Calculated properties

Within DFT-r2SCAN, Co₃Si (space group Fm3̄m) is found to have a volume per atom of 11 Å3/atom.
Y₂FeCoGe₄ (space group C2) ((001) biaxial strain, ε = +1.5%) was studied in PET-OMAD-S (machine-learned potential), where its volume per atom equals 17 Å3/atom.
Rb₂SnH₅F (space group I4mm) (+1.5% [100] uniaxial strain) was studied in DFT-r2SCAN, where its volume per atom equals 18 Å3/atom.
Within vdW-DF3-opt2, ZrCo₂Sb₂ (space group P3̄m1) (under an applied pressure of 1.5 GPa) is found to have a volume per atom of 18 Å3/atom.
Mn5HgSe3Te3 (space group P3m1) was studied in SevenNet-l3i5 (machine-learned potential), where its volume per atom equals 30 Å3/atom.
Within DFT-PBEsol, Li₄HF₃ (space group Pm3̄m) (+1.5% [111] uniaxial strain) is found to have a volume per atom of 8 Å3/atom.
Au3TeO3F3 (space group R3) was studied in SevenNet-0 (machine-learned potential) (remark: doubtful: it relaxed to a cell whose proportions differ from the given one's by over 8%), where its volume per atom equals 19 Å3/atom.
moissanite-6H (silicon carbide) (input structure in space group P63mc) was studied in DFT-PBEsol, where its volume per atom equals 10 Å3/atom. Measurements on it find a volume of 10.36 Å³/atom (6-layer polytype, diffraction).